Simulation summary

1. cubic Cu1 Rh2 Se4 (Fd-3m): PBEsol (remark: doubtful: the average over energy may be far from the value at the Fermi level itself, and can even change the other way) density of states within about 0.4 eV of the Fermi energy 0.439 states/eV per atom
2. monoclinic Al3 Ga2 N7 Sc2 (Cm): PET-OMAD-S (machine-learned potential) (remark: without LO-TO splitting) top zone-centre optical mode 717 cm-1
3. orthorhombic Mg1 O2 Zn1 (Cmmm), -0.8% biaxial strain in the (001) plane: HSE06@PBE calculated min. direct gap 3.666 eV; vs experiment: Mg1 O2 Zn1 (alloy, P63mc): band gap 4.5 eV (film)
4. triclinic Ga1 Ge1 O7 Sc1 Si1 (P1): PBEsol calculated band gap 3.86 eV
5. CsCl-type LaHg, +1.5% biaxial strain in the (001) plane: r²SCAN+D4 density of states within about 0.2 eV of the Fermi energy 1.390 states/eV per atom, Fermi velocity averaged over the Fermi surface 3.162 10⁵ m/s, total energy per atom referenced to zero strain 1.688 meV atom⁻¹, average of the two in-plane principal stresses (tension taken as positive) 0.670 GPa
6. trigonal Mo2 Se1 Te3 (P3m1), -2% uniaxial strain along [0001]: rVV10 total energy per atom referenced to zero strain 1.717 meV atom⁻¹, uniaxial stress (tension positive) -1.137 GPa
7. hexagonal Mo1 N1 (P63mc): SevenNet-l3i5 (machine-learned potential) Hill-averaged shear modulus G_H 46.19 GPa, polycrystalline Young's modulus (Hill) 130.6 GPa, single-crystal elastic constant C11 294.9 GPa, single-crystal elastic constant C12 167.2 GPa, single-crystal elastic constant C13 252.5 GPa, single-crystal elastic constant C33 534.3 GPa
8. antifluorite Li2Te, at 1 GPa: RPBE average volume per atom 23.1 A^3/atom; vs experiment: Li2Te (Fm-3m) at ambient pressure: volume 22.93 Å³/atom (diffraction)
9. PbSb2O6-type CaSb2O6 (P-31m), +2.4% biaxial strain in the (10-10) plane, other dimensions held: PBEsol mean NN distance 2.065 Å, shortest center-to-vertex distance in the O coordination polyhedron 2.017 Å, maximum distance from O to its first-shell neighbors 2.031 Å
10. rock-salt BN: PBE (remark: doubtful: it includes the strain energy of another functional's geometry) energy per atom referenced to the P63/mmc structure 1811 meV atom⁻¹
11. hexagonal Al1 P3 Sc2 (P-6m2), on the lattice of Sc2AlAs3: PBEsol mean NN distance 2.692 Å, mean bond length between the P site and its 6 nearest neighbours 2.703 Å
12. orthorhombic Ge1 O4 Ti1 (Cmmm): r2SCAN average volume per atom 10.0 A^3/atom
13. ZrNb5N6 (Cmmm), at 9 GPa: optB88-vdW calculated band gap 0.00 eV
14. orthorhombic C3 Cr1 Ta2 (Immm), -2% biaxial strain in the (001) plane: PBEsol average volume per atom 10.1 A^3/atom
15. trigonal Cd4 S3 Se1 (P3m1), at 2 GPa: HSE06@PBE calculated min. direct gap 1.642 eV
16. trigonal Cd1 Mg1 Se2 (P3m1): PBE+SOC electron band mass 0.13 m₀
17. 4H-Ag (P63/mmc), +4.5% shear strain between [0001] and [11-20]: r2SCAN (remark: doubtful: the differences between the cells may be largely numerical noise or rounding) density of states within about 0.2 eV of the Fermi energy 0.262 states/eV per atom
18. Mg3FeB8 (Cmmm), +1% biaxial strain in the (001) plane: PBE a-axis length 6.814 Å, b-axis lattice constant 10.61 Å, c lattice constant 3.022 Å, ρ_calc 3.273 g cm⁻³, mean NN distance 1.965 Å, shortest center-to-vertex distance in the B coordination polyhedron 1.717 Å
19. monoclinic Ce3 O8 Zr1 (C2/m), at 5 GPa: PBEsol lowest q = 0 optical phonon frequency ν_opt (minus sign if imaginary) 81.52 cm-1
20. monoclinic La1 O6 Sc2 Y1 (Pm), at 3 GPa: WC electron band mass 1.08 m₀
21. NaCl-type AgI: PBE+D3 bulk modulus B_0 38 GPa; vs experiment: bulk modulus 26 GPa (B1, 298 K, high-pressure phase, extrapolated to zero pressure, Birch-Murnaghan fit with K0' assumed 5.4, high-pressure X-ray diffraction)
22. melilite-type Ba2CoSi2O7, spins ferromagnetic: r2SCAN magnetization M 0.25 μ_B/atom
23. orthorhombic Co1 Fe1 Ni2 (Cmmm): EAM (force field) bulk modulus B_0 164 GPa
24. alpha-B, +1.5% uniaxial strain along [1-100]: LDA total energy per atom referenced to zero strain 2.144 meV atom⁻¹, uniaxial stress (tension positive) 6.524 GPa
25. tetragonal O7 Pb3 Ru2 (I4/mmm): SevenNet-0 (machine-learned potential) E_form -0.97 eV/atom
26. LaNi4Cu (P-6m2): PBEsol density of states within about 0.2 eV of the Fermi energy 0.945 states/eV per atom, spin polarization P close to the Fermi level -31.60 %, largest local magnetic moment (spin contribution) 0.185 μ_B
27. tetragonal As1 C1 Na1 Ti2 (P4mm): WC (remark: doubtful) density of states within about 0.2 eV of the Fermi energy 0.432 states/eV per atom
28. Cl1 Na1: PBE0 calculated band gap 7.09 eV; vs experiment: band gap 8.5 eV
29. orthorhombic N4 Ti1 Zr3 (Pmmm): PET-OMAD-S (machine-learned potential) average volume per atom 11.2 A^3/atom
30. monoclinic Al2 Cu3 O6 Y1 (C2/m): PBEsol average volume per atom 11.4 A^3/atom
31. trigonal Hg1 S1 (P3221): PBE (remark: without LO-TO splitting) top zone-centre optical mode 339 cm-1; vs experiment: highest zone-centre phonon 342 cm⁻¹ (Raman and infrared spectroscopy)
32. monoclinic Hg2 S1 Se1 (Cm): SevenNet-0 (machine-learned potential) Hill-averaged shear modulus G_H 10.55 GPa, polycrystalline Young's modulus (Hill) 29.32 GPa, VRH Poisson's ratio 0.390, polycrystalline longitudinal elastic wave velocity v_l 2.824 km s⁻¹, aggregate shear-wave velocity V_S 1.198 km s⁻¹, θ_D from elastic constants 131.3 K